Calculated properties

| Formula | Symmetry | experimental value | Theory | Result |
|---|---|---|---|---|
| Tl4CrBr6 | P4/mnc | - | r²SCAN+U+rVV10 | V_zz at the Tl nucleus 5.23 ×10²¹ V/m²; quadrupole asymmetry parameter for thallium 0.72; V_zz at the Cr nucleus 8.10 ×10²¹ V/m²; quadrupole asymmetry parameter for chromium 0.00; size of the Cr NMR quadrupolar coupling C_Q 29.4 MHz; highest pure quadrupole resonance frequency of chromium 14.7 MHz |
| LaNiPdGe2 | I-4m2 | - | r2SCAN meta-GGA | V_zz at the La nucleus -1.01 ×10²¹ V/m²; quadrupole asymmetry parameter for lanthanum 0.00; size of the La NMR quadrupolar coupling C_Q 5.04 MHz; highest pure quadrupole resonance frequency of lanthanum 1.08 MHz; V_zz at the Ni nucleus 0.51 ×10²¹ V/m²; quadrupole asymmetry parameter for nickel 0.00 |
| AlAs2CsK2 | Ibam | - | r²SCAN+rVV10 | V_zz at the Cs nucleus -18.5 ×10²¹ V/m²; quadrupole asymmetry parameter for cesium 0.26; size of the Cs NMR quadrupolar coupling C_Q 1.54 MHz; highest pure quadrupole resonance frequency of cesium 0.327 MHz; V_zz at the K nucleus -3.38 ×10²¹ V/m²; quadrupole asymmetry parameter for potassium 0.50 |
| Ce2S5Si | P21/c | - | r2SCAN meta-GGA | V_zz at the Si nucleus -1.93 ×10²¹ V/m²; quadrupole asymmetry parameter for silicon 0.79 |
| EuFNaNbO6Ti | Imma | - | r2SCAN meta-GGA | V_zz at the Na nucleus -1.01 ×10²¹ V/m²; quadrupole asymmetry parameter for sodium 0.32; size of the Na NMR quadrupolar coupling C_Q 2.53 MHz; highest pure quadrupole resonance frequency of sodium 1.29 MHz; V_zz at the Ti nucleus 4.25 ×10²¹ V/m²; quadrupole asymmetry parameter for titanium 0.44 |
| C6H10Cl2Cu2N2O2 | C2/c | - | r²SCAN+rVV10 | V_zz at the Cl nucleus -8.50 ×10²¹ V/m²; quadrupole asymmetry parameter for chlorine 0.35; size of the Cl NMR quadrupolar coupling C_Q 16.8 MHz; highest pure quadrupole resonance frequency of chlorine 8.56 MHz |
| Ca2O4Ti | Pnma | - | r2SCAN meta-GGA | V_zz at the Ti nucleus -6.06 ×10²¹ V/m²; quadrupole asymmetry parameter for titanium 0.34; size of the Ti NMR quadrupolar coupling C_Q 36.2 MHz; highest pure quadrupole resonance frequency of titanium 7.67 MHz |
| C9H8N2O2S | P21 | - | r²SCAN+rVV10 | V_zz at the S nucleus 21.0 ×10²¹ V/m²; quadrupole asymmetry parameter for sulfur 0.67; size of the S NMR quadrupolar coupling C_Q 35.3 MHz; highest pure quadrupole resonance frequency of sulfur 18.9 MHz |
| Ag5Ba2In3 | Ibam | - | r2SCAN meta-GGA | V_zz at the Ba nucleus 2.70 ×10²¹ V/m²; quadrupole asymmetry parameter for barium 0.03; size of the Ba NMR quadrupolar coupling C_Q 15.4 MHz; highest pure quadrupole resonance frequency of barium 7.72 MHz |
| Rh2Sc7Te2 | Imm2 | - | r2SCAN meta-GGA | V_zz at the Rh nucleus 13.9 ×10²¹ V/m²; quadrupole asymmetry parameter for rhodium 0.51 |
| BiIn5Mg6 | Cmmm | - | r2SCAN meta-GGA | V_zz at the Bi nucleus -25.6 ×10²¹ V/m²; quadrupole asymmetry parameter for bismuth 0.14; size of the Bi NMR quadrupolar coupling C_Q 261 MHz; highest pure quadrupole resonance frequency of bismuth 43.4 MHz |
| LaMgZn | Pmma | - | r2SCAN meta-GGA | V_zz at the La nucleus 16.0 ×10²¹ V/m²; quadrupole asymmetry parameter for lanthanum 0.01; size of the La NMR quadrupolar coupling C_Q 79.8 MHz; highest pure quadrupole resonance frequency of lanthanum 17.1 MHz; V_zz at the Mg nucleus 1.41 ×10²¹ V/m²; quadrupole asymmetry parameter for magnesium 0.11 |
| IrPtZn2 | P4/mmm | - | r2SCAN meta-GGA | V_zz at the Zn nucleus 2.00 ×10²¹ V/m²; quadrupole asymmetry parameter for zinc 0.67; size of the Zn NMR quadrupolar coupling C_Q 5.90 MHz; highest pure quadrupole resonance frequency of zinc 1.65 MHz |
| Au2O4Ra | I41/a | - | r2SCAN meta-GGA | V_zz at the Ra nucleus 12.2 ×10²¹ V/m²; quadrupole asymmetry parameter for radium 0.00; V_zz at the O nucleus -14.5 ×10²¹ V/m²; quadrupole asymmetry parameter for oxygen 0.83; size of the O NMR quadrupolar coupling C_Q 8.99 MHz; highest pure quadrupole resonance frequency of oxygen 2.44 MHz |
| ZnGaAl | C2/m | - | r2SCAN meta-GGA | V_zz at the Zn nucleus -2.08 ×10²¹ V/m²; quadrupole asymmetry parameter for zinc 0.08; size of the Zn NMR quadrupolar coupling C_Q 6.12 MHz; highest pure quadrupole resonance frequency of zinc 1.83 MHz; V_zz at the Ga nucleus -2.57 ×10²¹ V/m²; quadrupole asymmetry parameter for gallium 0.22 |
| NpRb3Te8Y3 | R-3m | - | r²SCAN+rVV10 | V_zz at the Rb nucleus -3.36 ×10²¹ V/m²; quadrupole asymmetry parameter for rubidium 0.47; size of the Rb NMR quadrupolar coupling C_Q 10.9 MHz; highest pure quadrupole resonance frequency of rubidium 5.63 MHz; V_zz at the Y nucleus -0.33 ×10²¹ V/m²; quadrupole asymmetry parameter for yttrium 0.47 |
| AgBaGdPo3 | Cmcm | - | r²SCAN+rVV10 | V_zz at the Ba nucleus -2.52 ×10²¹ V/m²; quadrupole asymmetry parameter for barium 0.14; size of the Ba NMR quadrupolar coupling C_Q 14.4 MHz; highest pure quadrupole resonance frequency of barium 7.21 MHz; V_zz at the Gd nucleus 3.10 ×10²¹ V/m²; quadrupole asymmetry parameter for gadolinium 0.80 |
| LiNbO3 | P4mm | LiNbO3 (R3c): quadrupole coupling 0.0552 MHz (for Li, for ⁷Li) | r2SCAN meta-GGA | V_zz at the Li nucleus 0.22 ×10²¹ V/m²; quadrupole asymmetry parameter for lithium 0.00; size of the Li NMR quadrupolar coupling C_Q 0.210 MHz; highest pure quadrupole resonance frequency of lithium 0.105 MHz; V_zz at the Nb nucleus 3.66 ×10²¹ V/m²; quadrupole asymmetry parameter for niobium 0.00 |
| C32H28Cl4CuN6O2 | P-1 | - | r²SCAN+rVV10 | V_zz at the Cu nucleus -7.38 ×10²¹ V/m²; quadrupole asymmetry parameter for copper 0.04; size of the Cu NMR quadrupolar coupling C_Q 39.2 MHz; highest pure quadrupole resonance frequency of copper 19.6 MHz; V_zz at the O nucleus 17.3 ×10²¹ V/m²; quadrupole asymmetry parameter for oxygen 0.79 |
| Ac2O3 | P-3m1 | - | r2SCAN meta-GGA | V_zz at the Ac nucleus 25.7 ×10²¹ V/m²; quadrupole asymmetry parameter for actinium 0.00 |
| As2Pd9Sr | I41/amd | - | r2SCAN meta-GGA | V_zz at the Sr nucleus 0.85 ×10²¹ V/m²; quadrupole asymmetry parameter for strontium 0.00; size of the Sr NMR quadrupolar coupling C_Q 6.28 MHz; highest pure quadrupole resonance frequency of strontium 1.05 MHz; V_zz at the As nucleus 5.79 ×10²¹ V/m²; quadrupole asymmetry parameter for arsenic 0.86 |
| RbMgCl3·6H2O | C2/c | - | r2SCAN meta-GGA | V_zz at the Rb nucleus 0.67 ×10²¹ V/m²; quadrupole asymmetry parameter for rubidium 0.64; size of the Rb NMR quadrupolar coupling C_Q 2.17 MHz; highest pure quadrupole resonance frequency of rubidium 1.15 MHz; V_zz at the Mg nucleus 0.24 ×10²¹ V/m²; quadrupole asymmetry parameter for magnesium 0.52 |
| BiCaCl6Tl | P-31c | - | r²SCAN+rVV10 | V_zz at the Tl nucleus 0.89 ×10²¹ V/m²; quadrupole asymmetry parameter for thallium 0.00; V_zz at the Ca nucleus 0.33 ×10²¹ V/m²; quadrupole asymmetry parameter for calcium 0.00; size of the Ca NMR quadrupolar coupling C_Q 0.323 MHz; highest pure quadrupole resonance frequency of calcium 0.069 MHz |
| FeMn2Nb3 | P4/mmm | - | r2SCAN meta-GGA | V_zz at the Mn nucleus -0.37 ×10²¹ V/m²; quadrupole asymmetry parameter for manganese 0.00; size of the Mn NMR quadrupolar coupling C_Q 2.96 MHz; highest pure quadrupole resonance frequency of manganese 0.888 MHz; V_zz at the Fe nucleus -0.98 ×10²¹ V/m²; quadrupole asymmetry parameter for iron 0.00 |